Calculated properties

Compound & Symmetry & System & Method & Volume [Å³ per atom] & experimental value \\
\hline
Mg3Zn5Se8 & No. 6 & - & r²SCAN & 24 & - \\
TiSi3C4 & No. 156 & - & GGA-PBEsol & 11 & - \\
Nb3TaCo12 & No. 166 & - & LDA & 11 & - \\
palladium (Pd) & No. 227 & - & PET-OMat-S (machine-learned potential) & 16 & Pd (Fm-3m): volume = 14.71 Å³/atom (diffraction) \\
In4AlP2Sb3 & No. 160 & - & r²SCAN & 30 & - \\
BaGdFe4O7 & No. 4 & - & PBE+U & 15 & - \\
hafnium(IV) oxide (HfO2) & No. 137 & ε_biax = -2% in the (001) plane & GGA-PBEsol & 10 & unstrained HfO2 (P21/c): volume = 11.53 Å³/atom (diffraction) \\
YbGePCl & No. 160 & - & rev-vdW-DF2 & 24 & - \\
Ge2Sb2S5 & No. 8 & +0.8% [001] uniaxial strain & PET-OMAD-S (machine-learned potential) & 23 & - \\
C40 VSi2 & P6422 & -1.5% biaxial strain in the (10-10) plane & GGA-PBE & 12 & unstrained VSi2 (P6422): volume = 12.82 Å³/atom (diffraction) \\
ZnGe2SnO5 & No. 156 & - & LDA & 14 & - \\
Ga5PSb4 & No. 123 & - & r²SCAN & 22 & - \\
AlB5N6 & No. 189 & ε_biax = +1.5% in the (0001) plane & GFN1-xTB (tight binding) & 11 & - \\
Hf8CN3 & No. 21 & pressurized to 4 GPa & GGA-PBEsol & 15 & - \\
cubic calcium difluoride & - & - & GGA-PBEsol & 13 & volume = 13.58 Å³/atom (diffraction) \\
orthorhombic lanthanum lutetium oxide & - & pressurized to 4 GPa & PBEsol+D3 & 14 & - \\
Cr2PI & Pmn21 & +2% uniaxial strain along [001] & GGA-PBE & 20 & - \\
Nb3TiN4 & No. 187 & ε_biax = -3% in the (0001) plane & PET-MAD-S 1.6 (machine-learned potential) & 10 & - \\
Pt3NiO4 & No. 148 & - & PBE+U & 12 & - \\
ZnCdTe2 & No. 160 & - & SevenNet-l3i5 (machine-learned potential) & 33 & - \\
SnSi3 & Pmma & +1.5% uniaxial strain along [010] & GGA-PBE & 24 & - \\
Cu2FeSnSe4 & I-42m & -1% uniaxial strain along [110] & GGA-PBEsol & 22 & - \\
MgCdScGa3O8 & No. 160 & - & GGA-PBEsol & 11 & - \\
Ta3VO10 & No. 6 & pressurized to 5 GPa & GGA-PBEsol & 13 & - \\